We ran GGA-PBEsol on tetragonal SrLiO in P4/nmm and found that its incompressibility is 46 GPa. When Cr2O4F in C2/c is calculated with r²SCAN, the maximum local magnetic moment is 2.28 μ_B, the Js is 0.00 T and the energy of the lowest non-ferromagnetic order relative to the ferromagnetic state is -17 meV per magnetic atom. When tetragonal NbZnMgLaN4 in I-4 is calculated with HSE, the calculated Eg (direct) is 3.59 eV and the calculated band gap with SOC is 3.05 eV. We ran r²SCAN on cubic NbNa3O4 in I-43m and found that its density ρ is 3.89 g/cm³, its ΔE vs. competing phases is -102 meV/atom and its E_coh per atom is 5.06 eV per atom. Experimentally, NbNa3O4 (form A, monoclinic, C2/m) has a density of 3.84 g/cm³ (X-ray density, Z = 8, X-ray powder diffraction). We ran r²SCAN on tetragonal NbLi4O4 in I4/m and found that its calculated band gap is 0.00 eV. We ran r²SCAN on Ti2AlO in P63/mmc and found that its density ρ is 4.50 g/cm³, its ΔE vs. competing phases is 64 meV/atom, its E_coh per atom is 5.55 eV per atom and its total density of states (TDOS) at EF is 0.60 per eV per atom. We ran HSE on monoclinic La2Si2P5H in P2_1 and found that its calculated band gap is 1.11 eV. We ran Meep, on r2SCAN with the gap of HSE06 on Pb3O2(SO4) in P21/m (gap: HSE06, wavelength: 193, period: 100, width: 30, height: 150) and found that its WGP extinction ratio at λ = 193 nm is 32.9 dB and its transmittance of the wire-grid polarizer at 193 nm is 29 %. We ran r2SCAN+U on orthorhombic TiMn2O6 in Pnnm and found that its minimum optical phonon frequency at q = 0 is 114 1/cm. When orthorhombic Ga2BeO4 in Pnma (temperature: 300) is calculated with r²SCAN, the c-axis κ_lat at 300 K from first-principles Boltzmann transport (r²SCAN) is 26.87 W m-1 K-1 and the κL(isotopically pure)/κL(natural) − 1 (r2SCAN, 300 K) is 2.4 %. We ran r2SCAN+rVV10 on the trigonal Ca10Sr5Li2Si4S18 (0001) surface in P3m1 and found that its surface energy γ is 0.50 J m⁻². When tetragonal Nb2Se in P4/nmm is calculated with r²SCAN, the average interband ε2 from 800 to 2500 nm is 38.3, the mean absorption cross section per unit volume of a small sphere in water at wavelengths from 700 to 1350 nm is 4.4 μm² per μm³ and the mean absorption cross section per unit volume of a small sphere in water at wavelengths from 400 to 700 nm is 14.2 μm² per μm³. We ran HSE on monoclinic LaB3O6 in Cc and found that its average volume per atom is 8.7 Å^3/atom. Measurements on LaB3O6 (C2/c) find a volume of 10.53 Å³/atom (diffraction). We ran r²SCAN on AgGaGeSiAs4 in I-4 and found that its incompressibility is 70 GPa. We ran r²SCAN on the (016) surface of ScWB4 in P2/m and found that its surface energy γ is 2.36 J m⁻². We ran r²SCAN on cubic BeCu in Pm-3m and found that its density ρ is 6.31 g/cm³, its ΔE vs. competing phases is -2 meV/atom, its E_coh per atom is 3.96 eV per atom and its total density of states (TDOS) at EF is 0.23 per eV per atom. We ran r2SCAN+rVV10 on tetragonal TlS in I4/mcm and found that its net magnetic moment μ is 0.00 μB/atom. When SrCaO2 in R-3m (temperature: 600, bands: hse06, doping: 21) is calculated with Boltzmann transport at a constant relaxation time (r2SCAN's bands fitted to HSE06's, with spin-orbit coupling), the CRTA Seebeck coefficient α at an n-type doping level of 10²¹ cm⁻³ and 600 K is -72 μV K⁻¹, the electron transport effective mass at 600 K and a carrier density of 10²¹ cm⁻³ is 0.56 m₀, the n-type Fermi surface complexity factor Nv*K* (10²¹ cm⁻³, 600 K) is 3.3, the n-type PF_max (600 K, τ = 10 fs) is 30.3 μW/(cm K²), the best-axis power factor S²σ at optimal electron doping at 600 K for a relaxation time of 10 fs is 30.9 μW/(cm K²) and the best-to-worst-axis S²σ ratio at 600 K, at the electron concentration that maximises the best-axis S²σ is 1.1. We ran HSE on Ba2HfO4 in I4/mmm and found that its calculated band gap is 4.86 eV. We ran G0W0 from r2SCAN on cubic Laves phase Ni2Y and found that its excited-electron lifetime at 2 eV from one-shot GW is 6.7 fs, its hot-electron inelastic mean free path at 2 eV calculated with G0W0 is 1.6 nm, its hot-electron inelastic mean free path at 5 eV calculated with G0W0 is 0.8 nm, its τh at 2 eV (G₀W₀) is 3.5 fs and its hot-hole inelastic mean free path λh at 2 eV from one-shot GW is 0.5 nm. When PbZrS3 in Pnma is calculated with r2SCAN+rVV10, the ΔE vs. competing phases is 33 meV/atom. When triclinic NbAlMnO5 in P-1 is calculated with r2SCAN+U, with HSE06's ε∞, the frequency of the highest optical mode at the Γ point (LO–TO splitting included) is 932 1/cm. We ran r²SCAN on the orthorhombic Cu2O3 (111) surface in Fdd2 and found that its surface energy γ is 0.88 J m⁻². When tetragonal Mo4NbGe10 in I4/mmm is calculated with r²SCAN, the net magnetic moment μ is 0.00 μB/atom. We ran r2SCAN+rVV10 on trigonal AlCo2Ge2 in P3m1 and found that its incompressibility is 176 GPa. When cubic Cu6RhMg4Si6 in Im-3m is calculated with GGA-PBEsol, the formation enthalpy is -0.21 eV per atom. We ran r²SCAN on tetragonal SnAu2Y2 in P4_2/mnm and found that its electrical resistivity due to phonon scattering at 300 K in the direction of highest conductivity, calculated with r²SCAN is 30.32 uOhm cm, its ratio of the largest to the smallest principal resistivity calculated with r2SCAN is 1.84, its ρph(77 K) from Ziman's formula with r2SCAN is 9.56 uOhm cm, its phonon-limited (1/ρ)(dρ/dT) at T = 300 K from r2SCAN is 0.342 % per K, its Drude relaxation time at 300 K (r2SCAN) is 10.3 fs and its unscreened plasma frequency ωp from the r²SCAN functional is 3.31 eV. We ran r²SCAN on cubic ScY3O6 in Ia-3 and found that its r2SCAN electronic dielectric constant is 3.89. We ran HSE on cubic Zn2S in Pa-3 and found that its density ρ is 4.62 g/cm³ and its ΔE vs. competing phases is 539 meV/atom. When trigonal Sc3Cu2AgTeSe5 in P31m is calculated with r²SCAN, the average volume per atom is 22.8 Å^3/atom. We ran HSE on BaIrF6 in R-3 and found that its calculated Eg (direct) is 2.24 eV. When Mn3Sb in I4/mmm is calculated with r²SCAN, the formation enthalpy is -0.08 eV per atom.